EuNi2P2 (I4/mmm): calculated and measured properties

Volume: calculated: PBE 14.8 Å³/atom; r2SCAN 14.63 Å³/atom | experiment: 14.68 Å³/atom (diffraction)
Density: calculated: r2SCAN 7.52 g/cm³; PBE 7.44 g/cm³ | experiment: 7.49 g/cm³ (ThCr2Si2 type, X-ray density, X-ray diffraction)
Debye temperature: calculated: r2SCAN 436 K | experiment: 276 K (single crystal, calorimetric, T^3 term of the heat capacity below 10 K)